Computed values

Compound; Symmetry; Case; Method; Remark; Result; observed
TaWMo2S8; P3m1; constrained to the TaWV2S8 lattice; PBEsol+SOC; -; density of states within about 0.4 eV of the Fermi level 0.181 states/eV per atom; -
TaIrRhAl; R3m; -; PBEsol; -; "density of states within about 0.4 eV of the Fermi level 0.886 states/eV per atom; highest zone-centre vibration of the computed cell 284.1 cm⁻¹"; -
La3Bi6SbAs2; C2/m; +0.5% biaxial strain in the (010) plane; HSE06; -; "density of states within about 0.4 eV of the Fermi level 0.481 states/eV per atom; energy relative to the unstrained cell 0.517 meV/atom; mean in-plane stress, positive in tension 0.578 GPa"; -
MgAl; Cmmm; constrained to the MgZn lattice; LDA; -; "density of states within about 0.4 eV of the Fermi level 0.371 states/eV per atom; Drude plasma energy (mean over directions) 8.792 eV; resistivity times mean free path, ρλ (mean over directions) 7.909 10⁻¹⁶ Ω m²"; -
Rh2CdIn3; Fmmm; -; HSE06; -; "density of states within about 0.4 eV of the Fermi level 0.350 states/eV per atom; shear modulus (Hill average) 49.50 GPa; Young's modulus (Hill average) 128.5 GPa; highest zone-centre vibration of the computed cell 232.5 cm⁻¹; energy of mixing from RhIn2 and RhCd2 in the I4/mcm structure -44.73 meV/atom; Poisson's ratio (Hill average) 0.298"; -
Ir4NiPd3Si4; I-42m; -; AM05; -; density of states within about 0.4 eV of the Fermi level 0.669 states/eV per atom; -
AlNb2Mo3; P2/m; -; LDA; -; density of states within about 0.4 eV of the Fermi level 0.839 states/eV per atom; -
CaCuO2; Cmmm; -; LDA; -; density of states within about 0.4 eV of the Fermi level 0.198 states/eV per atom; -
alpha-Ta2C; P-3m1; -; HSE06; -; density of states within about 0.4 eV of the Fermi level 0.207 states/eV per atom; -
PtAgC4N4; Cmcm; -; LDA; -; density of states within about 0.4 eV of the Fermi level 0.288 states/eV per atom; -
AlCu3; R-3m; -; r²SCAN; -; "density of states within about 0.4 eV of the Fermi level 0.291 states/eV per atom; highest zone-centre vibration of the computed cell 307.8 cm⁻¹"; -
HfNb3S6Te2; P3m1; -; LDA; -; density of states within about 0.4 eV of the Fermi level 0.637 states/eV per atom; -
BaSrLa2Ag8; Immm; -; WC; -; density of states within about 0.4 eV of the Fermi level 0.630 states/eV per atom; -
L12 FePt3; Pm-3m; -; r2SCAN+rVV10; not the ground state; "density of states within about 0.4 eV of the Fermi level 0.792 states/eV per atom; spin polarisation near the Fermi level -31.29 %; largest spin moment on one atom 3.570 μB"; ordered moment = 3.3 μB (for Fe)
α-W; -; -; r²SCAN; -; "density of states within about 0.4 eV of the Fermi level 0.431 states/eV per atom; Drude plasma energy (mean over directions) 7.499 eV; resistivity times mean free path, ρλ (mean over directions) 8.900 10⁻¹⁶ Ω m²"; "plasma energy = 7 eV (infrared surface-wave interferometry); W (Im-3m): product of resistivity and mean free path = 10.1 10⁻¹⁶ Ω m² (film, by Fuchs' model, Fuchs-Sondheimer fit of resistivity against thickness)"
Rh2CuSi; Immm; -; LDA; -; density of states within about 0.4 eV of the Fermi level 0.452 states/eV per atom; -
FeBe3; P4/mmm; -0.8% [110] uniaxial strain; r2SCAN-L; "not the ground state; doubtful: it relaxed to a cell whose proportions differ from the given one's by over 8%"; "density of states within about 0.4 eV of the Fermi level 0.400 states/eV per atom; largest spin moment on one atom 1.477 μB; energy relative to the unstrained cell 0.345 meV/atom; uniaxial stress, positive in tension -1.365 GPa"; -
YSc2Rh3Ni3In3; Imm2; -; PBEsol; -; "density of states within about 0.4 eV of the Fermi level 0.645 states/eV per atom; shear modulus (Hill average) 29.30 GPa; Young's modulus (Hill average) 82.21 GPa; highest zone-centre vibration of the computed cell 243.7 cm⁻¹; energy of mixing from ScRhNiIn and YRhNiIn in the F-43m structure 3.573 meV/atom; Poisson's ratio (Hill average) 0.403"; -
Y2Ni4Ge2SbAs; Amm2; -; HSE06; -; "density of states within about 0.4 eV of the Fermi level 0.317 states/eV per atom; shear modulus (Hill average) 47.16 GPa; Young's modulus (Hill average) 125.3 GPa; highest zone-centre vibration of the computed cell 269.4 cm⁻¹; energy of mixing from YNi2GeAs and YNi2GeSb in the I4mm structure -3.091 meV/atom; Poisson's ratio (Hill average) 0.329"; -
Nb4V2CuAu3; Amm2; -; PBEsol; doubtful: it relaxed to a cell whose proportions differ from the given one's by over 8%; "density of states within about 0.4 eV of the Fermi level 0.710 states/eV per atom; shear modulus (Hill average) 52.59 GPa; Young's modulus (Hill average) 144.8 GPa; energy of mixing from Nb2VAu2 and Nb2VCu2 in the I4/mmm structure 1.307 meV/atom; Poisson's ratio (Hill average) 0.377; longitudinal speed of sound in a polycrystal 4.749 km/s"; -
Ti4MoPt; P4/mmm; -; PBEsol; -; "density of states within about 0.4 eV of the Fermi level 1.216 states/eV per atom; highest zone-centre vibration of the computed cell 299.6 cm⁻¹"; -
W2Mo2Ge3Si5; P4mm; -; HSE06; -; density of states within about 0.4 eV of the Fermi level 0.079 states/eV per atom; -
Ta2WN3; P-62c; -; LDA; -; density of states within about 0.4 eV of the Fermi level 0.377 states/eV per atom; -
Pb5Ge4Si3; P3m1; -; r²SCAN; -; density of states within about 0.4 eV of the Fermi level 0.275 states/eV per atom; -
PbGeP2; I-42d; -; PBEsol; -; "density of states within about 0.4 eV of the Fermi level 0.113 states/eV per atom; highest zone-centre vibration of the computed cell 372.9 cm⁻¹"; -
SnPbGe2; P3m1; -; HISS; -; density of states within about 0.4 eV of the Fermi level 0.042 states/eV per atom; -
HfAuAgZn; Imm2; -; r²SCAN; -; density of states within about 0.4 eV of the Fermi level 0.363 states/eV per atom; -
Pt5Ge; P-1; -; HSE06; -; density of states within about 0.4 eV of the Fermi level 0.571 states/eV per atom; -
ScTiB4; P6/mmm; m/n superlattice, m = 1, n = 1; TM; -; density of states within about 0.4 eV of the Fermi level 0.243 states/eV per atom; -
cubic MgTi2O4; -; ε_biax = +1% in the (110) plane; r2SCAN+rVV10; -; density of states within about 0.4 eV of the Fermi level 0.595 states/eV per atom; -
Ge4S7Te; Pm; constrained to the Hf4S7Te lattice; r²SCAN; -; density of states within about 0.4 eV of the Fermi level 0.169 states/eV per atom; -
Au2InSn2Sb; P-4m2; -; PBEsol; -; density of states within about 0.4 eV of the Fermi level 0.424 states/eV per atom; -